DFT results

Compound; Space group; System; Method; Remark; Volume [Å³ per atom]; measured
Sn3ZnO4; Pmm2; Pmm2-ordered, unlike-pair fraction 45%; PBE+D3(BJ); -; 17.4; -
Cd2VO4; I4/mmm; -; CHGNet 0.3.0 (machine-learned potential); doubtful: it relaxed to a cell whose proportions differ from the given one's by over 8%; 12.5; -
CeMoSi; P4/nmm; -; MACE-MPA-0 (machine-learned potential); -; 20.2; -
L12 Ni3Pt; -; -; vdW-DF-C09; -; 11.7; -
In2Al5; R-3m; -1.2% [11-20] uniaxial strain; PET-OMAD-S (machine-learned potential); -; 19.0; -
SrBiSbO6; P312; at p = 15 GPa; PBE+D3; -; 13.8; -
Mn3AgN; P-4m2; biaxial ε_∥ = +1%, (001) plane; DFT-PBEsol; -; 11.8; unstrained Mn3AgN (Pm-3m): volume = 12.99 Å³/atom (diffraction)
Sr4RuIrO8; C2/m; biaxial ε_∥ = -1%, (010) plane; SevenNet-0 (machine-learned potential); -; 14.1; -
PtPb4; P4/nbm; at p = 1.5 GPa; DFT-PBEsol; -; 25.9; PtPb4 (P4/nbm) at ambient pressure: volume = 26.55 Å³/atom (diffraction)
PtNiCu2Al4; Pmmm; -; DFT (r2SCAN); -; 13.1; -
CrFe4B2Si; I4/mcm; -; DFT-PBEsol; -; 9.5; -
NbMoCN; C2; -; DFT-PBEsol; -; 10.4; -
ilmenite-type MnTiO3; -; biaxial ε_∥ = -3%, (0001) plane; rigid-ion Morse (force field); -; 10.8; unstrained MnTiO3 (R-3): volume = 10.89 Å³/atom (diffraction)
CoNi; Pm-3m; -; AM05; -; 10.6; -
CdPbSe2; P4mm; at p = 4 GPa; rVV10; -; 25.7; -
BaCaSn2O6; P4/mmm; -; SevenNet-0 (machine-learned potential); -; 14.0; -
LiTi8O13; R-3; at p = 8 GPa; GFN1-xTB (tight binding); -; 9.0; -
4H-Ge; -; -; SCAN; -; 22.9; Ge (Fd-3m): volume = 22.63 Å³/atom (diffraction)
Hf2AgCd; P4mm; +1.5% biaxial strain in the (001) plane; DFT-PBE; -; 21.1; -
anatase (TiO2); -; -; CHGNet 0.3.0+D3(BJ) (machine-learned potential); -; 11.5; volume = 11.37 Å³/atom (298 K, diffraction)
PbZnS2; Cm; biaxial ε_∥ = -0.75%, (010) plane; DFT-PBEsol; -; 23.8; -
GaS; P6_3mc; -; PBE+D3(BJ); -; 21.5; GaS (P63/mmc): volume = 21.57 Å³/atom (diffraction)
CsLiNb2S6; R32; -; DFT-PBEsol; -; 21.2; -
MoWGe2; P2_1; -; DFT (LDA); -; 14.9; -
GeC3; P-4m2; -; rev-vdW-DF2; -; 8.7; -
Bi2TiWO8; C2; +1.2% [010] uniaxial strain; PET-OMat-S+D3(BJ) (machine-learned potential); -; 13.0; -
Zn4S3Te; Cm; -; Stillinger-Weber (force field); -; 22.2; -
CoNiB; Fmmm; at p = 16 GPa; SCAN; doubtful; 8.1; -
YSc2In3N6; C2/m; -; DFT-PBEsol; -; 12.4; -
NbW2MoSe8; Pmm2; -1% [001] uniaxial strain; GFN1-xTB (tight binding); -; 18.5; -
Hf2Zr2WC5; R-3m; biaxial ε_∥ = +0.5%, (0001) plane; DFT-PBEsol; -; 12.0; -
InGaS2; P-6m2; -; PET-OMat-S+D3(BJ) (machine-learned potential); -; 23.8; -